DFT results

LiNbO3-type TiMgO3, ε_biax = -1% in the (10-10) plane
functional: PBEsol
remark: without LO-TO splitting
ω_max(Γ): 789 cm⁻¹
lab value: unstrained TiMgO3 (R-3): highest zone-centre phonon = 714 cm⁻¹ (powder, 293 K, Raman spectroscopy)